First-principles data

rock-salt SrTe (Fm-3m, no. 225), biaxial ε_∥ = +1.6%, (001) plane by DFT-PBEsol → volume 37.1 Å³/atom
hexagonal Mn2Ba2As2O (P6_3/mmc, no. 194) by DFT-r2SCAN (remark: not the ground state) → volume 24.5 Å³/atom
orthorhombic SnMgSSe (Pmm2, no. 25) by DFT-PBE → volume 24.5 Å³/atom
orthorhombic Sn2Li3Pt3 (Pmm2, no. 25) by DFT-PBE → volume 16.3 Å³/atom
Ge2SiC (Pmm2) by DFT-r2SCAN → volume 15.9 Å³/atom
monoclinic Ti2Ta3C5 (C2/m, no. 12), +1.5% axial strain in the [010] direction by DFT-r2SCAN → volume 10.9 Å³/atom
Li8S3O (Pm-3m) by DFT-PBE → volume 13.5 Å³/atom
Cu2O (Pn-3m), -1.2% biaxial strain in the (001) plane by DFT-PBEsol → volume 12.5 Å³/atom [observed: unstrained Cu2O (Pn-3m): volume = 12.96 Å³/atom (diffraction)]
trigonal GaB2N2P (P3m1, no. 156) by PET-OMat-S (machine-learned potential) → volume 9.9 Å³/atom
TaWCo6 (P-6m2), +1.5% biaxial strain in the (11-20) plane by DFT-PBEsol → volume 11.5 Å³/atom
SrPd2As2 (I4/mmm), +3% biaxial strain in the (001) plane by DFT-r2SCAN → volume 20.5 Å³/atom
rhombohedral GaScO3 (R-3, no. 148), R-3 atomic arrangement with 25% mixed pairs by MACE-MPA-0 (machine-learned potential) → volume 11.0 Å³/atom